Calculated properties

| crystal | symmetry | case | method | remark | result | observed |
|---|---|---|---|---|---|---|
| Zn₄GeSi₃Sb₈ | P4̄, no. 81 | - | MACE-MPA-0+D3(BJ) (machine-learned potential) | - | elastic constant C44 26.91 GPa; Poisson's ratio (Hill average) 0.360; longitudinal speed of sound in a polycrystal 3.945 km/s; transverse speed of sound in a polycrystal 1.844 km/s; elastic Debye temperature 204.8 K | - |
| Fe-Pt-Co compound Fe₂PtCo | Pmmm, no. 47 | - | MACE-MPA-0 (machine-learned potential) | - | shear modulus (Hill average) 69.36 GPa; Young's modulus (Hill average) 185.6 GPa | - |
| ZrTaNb2N4 | Pmm2 | -2% biaxial strain in the (001) plane | DFT-PBEsol | - | density of states within about 0.2 eV of the Fermi level 0.314 states/eV per atom; energy relative to the unstrained cell 18.23 meV/atom; mean in-plane stress, positive in tension -14.02 GPa | - |
| zirconium monosilicide (ZrSi) | Fm3̄m, no. 225 | - | SevenNet-l3i5 (machine-learned potential) | - | shear modulus (Hill average) 39.71 GPa; Young's modulus (Hill average) 108.3 GPa; energy relative to the Pnma structure 236.9 meV/atom; Poisson's ratio (Hill average) 0.363; longitudinal speed of sound in a polycrystal 6.096 km/s; transverse speed of sound in a polycrystal 2.824 km/s | - |
| TiCdH₃F₃ | Pmmm, no. 47 | -2.4% uniaxial strain parallel to [010] | revPBE | - | density of states within about 0.2 eV of the Fermi level 0.107 states/eV per atom; spin polarisation near the Fermi level 68.90 %; largest spin moment on one atom 0.381 μB | - |
| AlIn₂P₂As | P3m1, no. 156 | - | PBE+D4 | - | lowest optical phonon at the zone centre (negative if imaginary) 43.33 cm⁻¹ | - |
| AgNbS3 | R3c | +1.2% uniaxial strain along [1-100] | DFT-PBEsol | - | mean transverse strain -0.542 % | - |
| ordered RbBr₀.₇₅Cl₀.₂₅ | Im3̄m, no. 229 | - | HSE06@PBE | - | calculated band gap 5.50 eV | - |
| rubidium hexafluoroplatinate(IV) (Rb₂PtF₆) | P3̄m1, no. 164 | - | rVV10 | - | calculated smallest direct gap 2.582 eV | - |
| In4Se3S | P3m1 | +2% biaxial strain in the (0001) plane | GW (G₀W₀@PBE) | - | calculated smallest direct gap 0.455 eV | - |
| sodium chromium selenide NaCrSe₂ | R3̄m, no. 166 | +0.75% uniaxial strain parallel to [11̄00] | DFT (LDA) | - | magnetic moment 0.75 μB/atom | unstrained NaCrSe2 (R-3m): saturation moment per atom = 0.75 μB (single crystal, in a saturating field, 2 K, SQUID magnetometry) |
| GeSb₂Se₄ | - | isolated sheet | rVV10 | doubtful | ionization potential 5.74 eV | - |